{"formula": "SnSi2CGe2", "sg": "P1, No. 1", "xc": "r2SCAN meta-GGA", "unit-cell parameter a [Å]": 3.752, "b-axis length [Å]": 7.583, "lattice parameter c [Å]": 8.523}
{"formula": "W4Nb", "sg": "R-3m, No. 166", "xc": "DFT (PBE)", "average DOS within approximately ±0.4 eV of the Fermi level [states/eV per atom]": 0.416}
{"formula": "ordered Na0.5Li0.5C(100) slab", "sg": "Imm2, No. 44", "case": "6.1 Å thick", "xc": "DFT (PBE)", "electron affinity (EA) [eV]": 1.67}
{"formula": "IrTiSi2(010) slab", "sg": "Pmc2_1, No. 26", "case": "13.9 Å thick", "xc": "DFT (PBEsol)", "vacuum work function [eV]": 4.76}
{"formula": "1H-AlCaSi(11-20) slab", "case": "8.4 Å thick", "xc": "MACE-MPA-0 (machine-learned potential)", "surface energy γ [J/m^2]": 0.96}
{"formula": "zinc-blende AlP", "sg": "F-43m", "case": "Ge substituting for P, 1 in 16", "xc": "PBE+D3(BJ)", "calculated width of the largest electronic gap close to EF [eV]": 1.189, "calculated gap between the highest occupied and lowest unoccupied levels [eV]": 0.000, "lab value": "undoped AlP (F-43m): band gap 2.45 eV (300 K, indirect absorption edge)"}
{"formula": "Pd2LaSb2(100) slab", "sg": "P4/nmm, No. 129", "case": "9.3 Å thick", "xc": "DFT (PBEsol)", "surface energy γ [J/m^2]": 0.90}
{"formula": "PtFe3", "case": "film, in (111) orientation,, about 11 Å thick, with ruthenium in place of the outermost iron", "xc": "revPBE", "vacuum work function [eV]": 5.02}
{"formula": "MnKO2", "sg": "Pnma, No. 62", "case": "neutral O vacancy (5-fold site), calculated in a cell of 32 atoms", "xc": "DFT (PBEsol)", "total magnetization of the cell [Bohr magnetons]": 0.000, "largest local magnetic moment (spin contribution) [Bohr magnetons]": 2.908}
{"formula": "CrCuF4(100) slab", "sg": "Cmmm, No. 65", "case": "10.1 Å thick", "xc": "SevenNet-l3i5 (machine-learned potential)", "surface energy γ [J/m^2]": 0.58}
{"formula": "Mo3NaS3", "sg": "P6_3/m, No. 176", "case": "substitutional Ag on the Na site, 1 in every 4 substituted", "xc": "DFT-LDA", "total magnetization of the cell [Bohr magnetons]": 0.000, "largest local magnetic moment (spin contribution) [Bohr magnetons]": 0.000}
{"formula": "Ba2HfZrO6", "sg": "P4/mmm", "case": "neutral O vacancy (next to 2 Hf), 30-atom cell, from the pure elements", "xc": "WC", "remark": "doubtful: it includes the strain energy of another functional's geometry", "formation energy [eV]": 7.14}
{"formula": "VPt2Se6", "sg": "C2/m", "xc": "PBE+D3(BJ)", "atomic volume [Å³/atom]": 20.0}
{"formula": "PtTe2", "sg": "P-3m1", "xc": "DFT (PBE)", "atomic volume [Å³/atom]": 25.9, "lab value": "volume 24.43 Å³/atom (diffraction)"}
{"formula": "InSc3YN5", "sg": "Cm, No. 8", "case": "neutral Sc vacancy (site 3 of 3), 30-atom host supercell, chemical potentials taken from the elemental phases", "xc": "DFT (PBEsol)", "remark": "doubtful: it includes the strain energy of another functional's geometry", "formation energy [eV]": 9.22}
{"formula": "Bi2Te3", "sg": "R-3m", "case": "sheet, 2 layers", "xc": "r2SCAN+D3(BJ)", "electron affinity (EA) [eV]": 4.34, "lab value": "Bi2Te3 (R-3m): electron affinity 5.2 eV"}